Computed values

When HfSi (space group Cmmm) is calculated with LDA, the average volume per atom is 16.6 Å^3/atom. Experimentally, HfSi (Pnma) has a volume of 16.97 Å³/atom (diffraction).
When a two-dimensional crystal of BiSb3Te6 is calculated with HSE06@PBE, the valence band maximum below the vacuum level is 5.32 eV.